{"formula": "rhombohedral PdRhO2", "sg": "R-3m", "case": "uniaxial strain ε = -2.4% along [0001]", "experiment": "unstrained PdRhO2 (R-3m): band gap 0 eV (metallic, no gap)", "xc": "WC", "theoretical band gap Eg [eV]": 0.0}
{"formula": "cubic GaVF3", "sg": "Pm-3m", "xc": "PBEsol+DMFT", "theoretical band gap Eg [eV]": 2.7}
{"formula": "Hf2ZrVN4", "sg": "Pmmm", "case": "at 12 GPa", "xc": "HISS", "theoretical band gap Eg [eV]": 0.0}
{"formula": "orthorhombic CuTlThSe3", "sg": "Cmcm", "xc": "BEEF-vdW", "theoretical band gap Eg [eV]": 1.9}